{"formula": "HfZrMoAu", "sg": "P4mm", "xc": "r2SCAN meta-GGA", "density of states within about 0.2 eV of the Fermi energy [states/eV per atom]": 0.720, "mean Fermi speed [10⁵ m/s]": 4.293, "unscreened plasma energy averaged over polarisation directions [eV]": 4.751, "ω_p (basal plane) [eV]": 4.694, "intraband plasma energy for polarisation parallel to the c axis [eV]": 4.863, "bulk resistivity × MFP, directional mean [10⁻¹⁶ Ω m²]": 10.91}
{"formula": "MnRh2Sn", "sg": "I4/mmm", "xc": "rev-vdW-DF2", "average volume per atom [Å³/atom]": 15.2, "measured": "MnRh2Sn (Fm-3m): volume 15.27 Å³/atom (diffraction)"}
{"formula": "ZrCuIn", "sg": "P6_3/mmc", "xc": "DFT-LDA", "remark": "doubtful: it includes the strain energy of another functional's geometry", "heat of formation [eV atom⁻¹]": -0.27}
{"formula": "SrAg", "sg": "Pm-3m", "case": "lattice parameters set to SrMg values", "xc": "r2SCAN+D3(BJ)+SOC", "density of states within about 0.2 eV of the Fermi energy [states/eV per atom]": 0.901, "mean Fermi speed [10⁵ m/s]": 5.572}
{"formula": "diiron silicide", "sg": "P-3m1", "case": "+1% biaxial strain in (0001), no Poisson relaxation", "xc": "HISS", "computed energy band gap [eV]": 0.00}
{"formula": "LiIrTe2", "sg": "P-3m1", "xc": "HSE06 hybrid DFT", "computed lowest direct band-gap energy E_dir [eV]": 1.050}
{"formula": "Ta4Rh3", "sg": "P6/mmm", "xc": "HSE12s+SOC", "computed energy band gap [eV]": 0.00}
{"formula": "ZnHg5Te6", "sg": "I222", "xc": "r2SCAN meta-GGA", "computed energy band gap [eV]": 0.00}
{"formula": "Ca2CoNiIn4", "sg": "Amm2", "case": "lattice parameters set to Ca2NiAuIn4 values", "xc": "v2-sregTM", "density of states within about 0.2 eV of the Fermi energy [states/eV per atom]": 0.573, "spin polarization around the Fermi energy [%]": -21.55, "maximum site-projected spin moment [Bohr magnetons]": 1.365}
{"formula": "yttrium fluoroselenide", "sg": "P6_3mc", "xc": "DSH", "computed lowest direct band-gap energy E_dir [eV]": 4.507}
{"formula": "TaRh", "sg": "P4/mmm", "xc": "HSE06 hybrid DFT", "heat of formation [eV atom⁻¹]": -0.61}
{"formula": "WCr2", "sg": "Fd-3m", "xc": "PBEsol+DMFT", "largest local d moment surviving at long times in the paramagnet [Bohr magnetons]": 0.264, "maximum short-time (τ = 0) d-shell moment [Bohr magnetons]": 1.942, "m*/m_band": 1.175}
{"formula": "MgZnHg2O4", "sg": "P-1", "xc": "DFT (PBEsol)", "electron effective mass [m_e]": 0.50}
{"formula": "TiNb2Ta2N5", "sg": "P3m1", "case": "lattice parameters set to TiNb2Mo2N5 values", "xc": "r2SCAN meta-GGA", "⟨d_NN⟩ [angstrom]": 2.183, "mean bond length between the Ta site and its 6 nearest neighbours [angstrom]": 2.194}
{"formula": "MgYScHfO6", "sg": "R3", "case": "-1.2% biaxial strain in the (0001) plane", "xc": "DD-r2SCANH", "computed energy band gap [eV]": 7.59}
{"formula": "Zr4Mo", "sg": "I4/m", "xc": "DFT (PBEsol)", "elastic tensor component C33 [GPa]": 196.4, "elastic tensor component C44 [GPa]": 33.61, "unscreened plasma energy averaged over polarisation directions [eV]": 4.579, "ω_p (basal plane) [eV]": 4.416, "intraband plasma energy for polarisation parallel to the c axis [eV]": 4.888, "bulk resistivity × MFP, directional mean [10⁻¹⁶ Ω m²]": 8.934}
{"formula": "NaCeSe2", "sg": "R-3m", "xc": "MACE-MPA-0 (machine-learned potential)", "lowest optical-branch frequency at the BZ center (negative for an imaginary mode) [cm^-1]": 104.7}
{"formula": "La4Hg3Zn", "sg": "P4/mmm", "case": "at p = 8 GPa", "xc": "vdW-DF3-opt1", "density of states within about 0.2 eV of the Fermi energy [states/eV per atom]": 0.913}
{"formula": "Ni4AuGa3", "sg": "P4/mmm", "xc": "HSE06 hybrid DFT", "remark": "doubtful: it includes the strain energy of another functional's geometry", "heat of formation [eV atom⁻¹]": -0.33}
{"formula": "KLi2BP2", "sg": "I4/mmm", "xc": "r2SCANh", "computed energy band gap [eV]": 2.38}
{"formula": "WO3", "sg": "P21/c", "xc": "PET-OMat-S (machine-learned potential)", "remark": "doubtful", "average volume per atom [Å³/atom]": 14.3, "measured": "WO3 (P4/nmm): volume 13.83 Å³/atom (diffraction)"}
{"formula": "BaMgPt2In", "sg": "I-4m2", "xc": "TM", "heat of formation [eV atom⁻¹]": -0.63}
{"formula": "AgSnSb2", "sg": "Cmmm", "xc": "DFT (PBEsol)", "remark": "doubtful", "density of states within about 0.2 eV of the Fermi energy [states/eV per atom]": 0.483}
{"formula": "RbK2LaBr6", "sg": "R3", "case": "biaxial ε_∥ = +0.5%, (0001) plane", "xc": "HSE06+BSE", "remark": "doubtful", "exciton binding energy (lowest direct state) [eV]": 2.021, "first bright exciton energy E_X [eV]": 3.780, "index of refraction at 589 nm (excitons included)": 1.800}
{"formula": "LaHTeSe", "sg": "Pm", "xc": "HSE06 hybrid DFT", "average volume per atom [Å³/atom]": 27.5}
{"formula": "Hf3Pd3Cu2AuIn3", "sg": "Imm2", "xc": "r2SCAN+SOC", "computed energy band gap [eV]": 0.00}
{"formula": "B19 MoRh", "sg": "Pmma", "case": "+1.5% shear deformation between [100] and [001]", "xc": "PET-MAD-S 1.6 (machine-learned potential)", "lowest optical-branch frequency at the BZ center (negative for an imaginary mode) [cm^-1]": 121.0}
{"formula": "La6As3P", "sg": "Cm", "case": "ε = +1.5% along [100], all other strain components zero", "xc": "BEEF-vdW", "computed energy band gap [eV]": 0.00}
{"formula": "Sr2CaO3", "sg": "P-3m1", "xc": "DFT (PBEsol)", "static dielectric constant": 18.3}
{"formula": "NaK2Cl3", "sg": "I4/mmm", "xc": "TM", "average volume per atom [Å³/atom]": 27.7}
{"formula": "Ag3SbSe3", "sg": "R3c", "xc": "HSE06 hybrid DFT", "mass density [g/cc]": 6.230, "⟨d_NN⟩ [angstrom]": 2.574, "a [angstrom]": 11.62, "unit-cell parameter c [angstrom]": 9.337, "mean bond length between the Se site and its 4 nearest neighbours [angstrom]": 2.646}
{"formula": "Zn5S4Te", "sg": "P3m1", "xc": "r2SCAN meta-GGA", "computed lowest direct band-gap energy E_dir [eV]": 0.675}